{"formula": "MoO3·H2O", "sg": "C2", "xc": "r²SCAN+rVV10", "mean atomic volume [Å³ per atom]": 10.4}
{"formula": "sodium niobium oxide (Na2Nb4O11)", "sg": "Cmm2", "measured": "Na2Nb4O11 (C2/c): volume 12.01 Å³/atom (diffraction)", "xc": "LDA", "mean atomic volume [Å³ per atom]": 12.6}